Computed values

## Cu2MnSiS4 (I-42m)
GGA-PBEsol results
largest atomic spin magnetic moment: 4.065 Bohr magnetons
observed: Cu2MnSiS4 (Pmn21): ordered moment = 4.1 μB (for Mn, 2 K, neutron powder diffraction)

## Mg1 Sc1 Y1 (100) surface (P4/nmm), film 5.0 angstroms in thickness
r2SCAN meta-GGA results
surface energy: 1.15 J/m2

## Hf1 Rh2 Zn1 (P4/mmm), neutral Zn vacancy, simulation box of 32 atoms
r2SCAN meta-GGA results
average nearest-neighbor outward relaxation at the defect site: -0.020 Å
displacement d_max of the most displaced host atom: 0.104 Å

## C2 Ge1 Hf4 S1 (P-6m2), neutral Hf self-interstitial, 32-atom simulation cell, with respect to the elemental phases
HSE06 hybrid DFT results
remark: doubtful: it includes the strain energy of another functional's geometry
formation energy: 2.77 eV

## Al5 Co3 Ru2 (101) surface (P4/mmm), film 11.3 angstroms in thickness
r2SCAN meta-GGA results
work function φ: 3.92 eV

## MgMnBi2S4Cl2 (C2/m)
GGA-PBEsol results
remark: not the ground state
effective mass of electrons: 0.77 mₑ

## LaFeF6 (Fm-3m), (001) surface, 4.3 Å film
GGA-PBEsol results
calculated band gap: 0.51 eV

## Al4 Co1 Ir2 (0001) surface (R-3m), film 19.9 angstroms in thickness
BEEF-vdW results
surface energy: 1.56 J/m2

## Cu1 Rh5 Ti4 (P4/mmm), neutral Rh vacancy (site 1 of 3), 40-atom simulation cell, with respect to the elemental phases
PET-OMAD-S (machine-learned potential) results
formation energy: 2.40 eV

## Pd2 Se3 (0001) surface (R-3c), film 8.2 angstroms in thickness
GGA-PBEsol results
surface energy: 0.36 J/m2

## Br1 Cs4 F2 H1 (Pmmm)
PET-MAD-S 1.6 (machine-learned potential) results
formation energy: -1.95 eV/atom

## α-V2O5 (Pmmn)
vdW-DF3-opt2 results
calculated band gap: 1.85 eV
observed: band gap = 2.3 eV

## A-type yttrium oxide (P-3m1), W at the Y position, 1 out of 18
GGA-PBEsol results
net magnetic moment of the simulation cell (spin only): 3 Bohr magnetons
largest atomic spin magnetic moment: 1.396 Bohr magnetons

## In2Al2PAs3 (P3m1)
GGA-PBEsol results
formation energy: -0.30 eV/atom

## Br2 Pb3 Te2 (P-1)
GGA-PBEsol results
effective mass of electrons: 0.22 mₑ

## Cd8SeTe7 (P3m1), Cl substituting for Se, 1 in 4
r2SCAN+D4 results
remark: doubtful: it includes the strain energy of another functional's geometry
ΔE_sub: 0.47 eV

## Cu4 Mg1 Pt1 (F-43m), Ag at the Mg position, 1 out of 4
r2SCAN+SOC results
ΔE_sub: 1.19 eV

## La2Ir5Ni5 (Pmmm), Ag substituting for Ir (next to 4 Ir and 4 Ni), 10% Ag
r2SCAN-L results
density of states within about 0.4 eV of the Fermi energy: 0.968 states/eV per atom

## Na2CN2 (C2/m), (010) surface, 14.8 Å film
r2SCAN meta-GGA results
calculated minimum direct energy gap: 3.557 eV

## chalcopyrite ZnSnAs2 (I-42d), Pb substituting for Sn, 1 in 8
HSE06 hybrid DFT results
calculated widest DOS gap near the Fermi level EF: 0.508 eV
calculated energy gap between occupied and unoccupied states: 0.508 eV
observed: undoped ZnSnAs2 (I-42d): band gap = 0.7 eV

## Ge1 Hf2 (I4/mcm), Sb at the Ge position, 1 out of 8
rev-vdW-DF2 results
density of states within about 0.4 eV of the Fermi energy: 0.429 states/eV per atom

## In3Te (P4/mmm), (110) surface, 5.6 Å film
GGA-PBEsol results
work function φ: 4.13 eV

## ZnTe (P6422), Pd substituting for Zn, 1 in 12
GGA-PBEsol results
remark: doubtful
ΔE_sub: 0.72 eV

## Au1 Ba1 O2 (11-20) surface (R-3m), film 6.3 angstroms in thickness
BEEF-vdW results
remark: doubtful: it includes the strain energy of another functional's geometry
surface energy: 0.42 J/m2